compound & space group & system & functional & remark & result & experimental value \\
\hline
InAl2Sb3 & P3m1, trigonal & - & r2SCAN meta-GGA & - & G_VRH 28.65 GPa; Hill Young's modulus EH 72.51 GPa; C11 94.45 GPa; C12 32.54 GPa; C13 27.02 GPa & - \\
PbCdSSe & P3m1, trigonal & - & SCAN & - & directionally averaged hole effective mass (harmonic mean) 0.522 m₀ & - \\
KNa5NiO4 & Cc & - & PBE+U & - & net magnetic moment μ 0.18 μB/atom & - \\
Ti4AlN3 & P63/mmc & +2% biaxial strain in the (0001) plane & PET-OMAD-S+D3(BJ) (machine-learned potential) & - & E_strain 9.861 meV atom⁻¹; mean biaxial stress (tension positive) 7.177 GPa & - \\
InYSc2N4 & Pmm2 & - & PET-OMAD-S (machine-learned potential) & - & V/N 14.4 Å3/atom & - \\
Nowotny–Juza LiZnAs & - & - & DFT-LDA & - & bulk modulus K 66 GPa & - \\
diamond-cubic Ge & - & - & r2SCAN meta-GGA & - & calculated energy band gap 0.35 eV & - \\
SrFI & P63/mmc & - & GLLB-SC & - & directionally averaged hole effective mass (harmonic mean) 0.765 m₀ & - \\
SrLaGaO4 & I4mm, tetragonal & under biaxial strain of +1.5% in the (110) plane, other dimensions fixed & PBE+D3 & doubtful & directionally averaged hole effective mass (harmonic mean) 2.609 m₀ & - \\
EuH2 & Pnma, orthorhombic & -1.5% (001) biaxial strain & DFT (PBEsol) & - & maximum first-shell H–neighbour separation r_max 2.892 Å; out-of-plane strain ε⊥ for the (001) orientation 1.008 % & - \\
ε-In2S3 & - & - & DFT-LDA & - & lowest q = 0 optical phonon frequency ν_opt (minus sign if imaginary) 61.69 cm-1 & - \\
InP3O9 & Cc, monoclinic & -0.8% (001) biaxial strain & DFT (PBE) & - & E_strain 0.798 meV atom⁻¹; mean biaxial stress (tension positive) -0.926 GPa & - \\
ZrPtS4 & C2/m, monoclinic & uniaxial [001] strain of +1.6%, laterally clamped & optB88-vdW & - & directionally averaged hole effective mass (harmonic mean) 0.816 m₀ & - \\
TaW5Mo2 & Pm, monoclinic & -2% (010) biaxial strain & EAM (force field) & - & V/N 15.7 Å3/atom & - \\
CdZn3Se4 & P-43m, cubic & - & DFT (PBEsol) & - & average electron effective mass 0.08 m₀ & - \\
SnSi11 & R3, rhombohedral & - & PET-OMat-S (machine-learned potential) & - & V/N 21.5 Å3/atom & - \\
EuRhPdAl9 & P-6m2, hexagonal & - & SevenNet-l3i5 (machine-learned potential) & - & heat of formation -0.50 eV/atom & - \\
L12 HfRh3 & - & P = 8 GPa & PET-MAD-S 1.6 (machine-learned potential) & - & V/N 14.5 Å3/atom & HfRh3 (Pm-3m) at ambient pressure: volume = 14.96 Å³/atom (diffraction) \\
MgGd2Pd2 & P4/mbm, tetragonal & - & PBE+U & - & unit-cell parameter a 7.733 Å; c lattice constant 3.877 Å & - \\
wurtzite BP & P63mc & +3% uniaxial strain along [11-20] & GW (G₀W₀@PBE) & - & calculated minimum direct energy gap 3.179 eV & BP (F-43m): smallest direct gap = 4.25 eV (film, photo- and electroreflectance) \\
MgCdZn6O8 & Cm, monoclinic & -0.5% (001) biaxial strain & DFT (PBEsol) & - & unit-cell parameter a 10.48 Å; unit-cell edge length b 6.521 Å; c lattice constant 7.741 Å; crystal density 5.581 g/cc; average distance from each atom to its closest neighbor 1.975 Å; minimum distance from Cd to its nearest neighbors 2.140 Å & - \\
Ni2MnFe & P4/mmm, tetragonal & - & r2SCAN meta-GGA & - & electronic DOS in a window of about ±0.2 eV centered on the Fermi energy 0.638 states/eV per atom; average Fermi velocity 4.212 10⁵ m/s; spin polarization near the Fermi level -54.05 %; largest on-site spin moment 3.677 μ_B & - \\
rock salt CdO & - & - & DFT (PBEsol) & - & bulk modulus K 147 GPa & bulk modulus = 140 GPa \\
RuIrSi4 & R-3m, rhombohedral & - & SCAN & doubtful: it includes the strain energy of another functional's geometry & heat of formation -0.43 eV/atom & - \\
LiAg7 & Fm-3m, cubic & in the LiPd7 lattice & DFT (PBEsol) & - & ν_VRH 0.366; isotropic aggregate VP 5.136 km s⁻¹; shear sound speed (polycrystalline) 2.359 km s⁻¹; Debye temperature from elastic constants 326.7 K & - \\
GeSc2SeTe3 & Imm2, orthorhombic & - & PET-OMAD-S (machine-learned potential) & - & V/N 26.6 Å3/atom & - \\
Al3B5N8 & Cm, monoclinic & +1% uniaxial strain parallel to [100] & PBEsol+D3(BJ) & - & average electron effective mass 0.40 m₀ & - \\
YGaN2 & P-4m2, tetragonal & - & DFT (PBEsol) & - & directionally averaged hole effective mass (harmonic mean) 1.358 m₀; G_VRH 32.60 GPa; Hill Young's modulus EH 90.59 GPa; C11 224.8 GPa; C12 67.53 GPa & - \\
B82 Ni2In & - & - & SevenNet-l3i5 (machine-learned potential) & - & V/N 14.0 Å3/atom & volume = 12.97 Å³/atom (diffraction) \\
Si2GeC & Cm, monoclinic & +1% uniaxial strain parallel to [010] & DFT-LDA & - & calculated energy band gap 0.00 eV & - \\
NaLiNb2O6 & R3, rhombohedral & - & MACE-MPA-0+D3(BJ) (machine-learned potential) & - & V/N 12.1 Å3/atom & - \\
Ga2AlN3 & Cm, monoclinic & +0.75% (001) biaxial strain & DFT (PBE) & - & calculated energy band gap 2.36 eV & Ga2AlN3 (alloy, P63mc): band gap = 4.09 eV (film, photoluminescence peak) \\